Zr2HfN [P63/mmc] / r²SCAN / average volume per atom: 18 Å³/atom
In5N4As [Imm2] / PET-OMat-S (machine-learned potential) / average volume per atom: 18 Å³/atom
Al1 K1 O2 [P6_3/mmc, no. 194] / r²SCAN+D3(BJ)-ATM / average volume per atom: 11 Å³/atom; vs expt.: Al1 K1 O2 (Pbca): volume = 14.35 Å³/atom (300 K, diffraction)
Ba2Sb [Fm-3m] / r²SCAN / average volume per atom: 47 Å³/atom
Zn2GeSiBiSb3 [P1] / HSE06 / average volume per atom: 29 Å³/atom
Cs2 Li2 O4 Th1 [C2/m, no. 12] / r²SCAN / average volume per atom: 18 Å³/atom
Ge4 S1 Sr2 Te5 [C2/m, no. 12] / HSE06 / average volume per atom: 29 Å³/atom
TaPdAl [I4mm] / SOGGA / average volume per atom: 15 Å³/atom
Ge1 O4 Ti1 [Cmmm, no. 65] / rigid-ion Morse (force field) / average volume per atom: 10 Å³/atom
Ga2 Zn1 Zr1 [P4/mmm, no. 123] / r²SCAN+SOC / average volume per atom: 17 Å³/atom
Ga2 Ni2 Si1 [C2/m, no. 12] / r²SCAN / average volume per atom: 13 Å³/atom
chalcopyrite AgInS2 [I-42d, no. 122] / HSE06 / average volume per atom: 25 Å³/atom; vs expt.: volume = 24.16 Å³/atom (diffraction)
CoCuAl2 [P4/mmm] / PET-OMat-S (machine-learned potential) / average volume per atom: 12 Å³/atom
MgGa2Se3Te [P1], +1.5% uniaxial strain along [010] / r²SCAN / average volume per atom: 28 Å³/atom
Se2 Te1 Y2 [P-3m1, no. 164] / MACE-MPA-0 (machine-learned potential) / average volume per atom: 29 Å³/atom
La2 Ni1 P2 [I4/mmm, no. 139] / HSE12s / average volume per atom: 25 Å³/atom
LaY4Ta2O12 [Cm] / r²SCAN / average volume per atom: 14 Å³/atom
tellurobismuthite (Bi2Te3), uniaxial strain ε = -2.4% along [1-100] / rVV10 / average volume per atom: 36 Å³/atom; vs expt.: unstrained Bi2Te3 (R-3m): volume = 33.87 Å³/atom (diffraction)
Al2 In1 N5 Sc2 [R-3m, no. 166], -2.4% (0001) biaxial strain / GGA-PBEsol / average volume per atom: 10 Å³/atom
Ag1 In5 S4 Se4 [P-42m, no. 111] / PET-OMat-S (machine-learned potential) / average volume per atom: 29 Å³/atom
Al2 As3 B5 P4 [R3m, no. 160] / GGA-PBEsol / average volume per atom: 15 Å³/atom
Cu1 Pd1 Sc1 [Cmcm, no. 63] / PET-OMat-S (machine-learned potential) / average volume per atom: 17 Å³/atom
TaNb2Ga [P4/mmm] / GGA-PBEsol / average volume per atom: 17 Å³/atom
Al1 Ba1 Ga3 O8 Sr1 [P3, no. 143] / GGA-PBEsol / average volume per atom: 14 Å³/atom
Ga1 Rh1 S1 [Pmn2_1, no. 31] / PET-OMat-S (machine-learned potential) / average volume per atom: 17 Å³/atom
delafossite AgInO2 [R-3m, no. 166], uniaxial strain ε = -2.4% along [1-100] / GGA-PBEsol / average volume per atom: 14 Å³/atom; vs expt.: unstrained AgInO2 (R-3m): volume = 14.63 Å³/atom (diffraction)
NaBaAgSnTe3S [P1] / r²SCAN / average volume per atom: 33 Å³/atom
Mg3 Ni1 O4 [Pm-3m, no. 221], uniaxial strain ε = -3% along [110] / r²SCAN+rVV10 / average volume per atom: 9 Å³/atom
Al3 Mn2 Os1 [P4/mmm, no. 123] / MACE-MPA-0 (machine-learned potential) / average volume per atom: 14 Å³/atom
L21 Fe2GaV, -0.75% (001) biaxial strain / r²SCAN / average volume per atom: 11 Å³/atom
Hf6NbCr2In3 [Cmmm] / MS0 / average volume per atom: 19 Å³/atom
Ba1 P2 Pd2 Y1 [P-3m1, no. 164] / vdW-DF3-opt2 / average volume per atom: 21 Å³/atom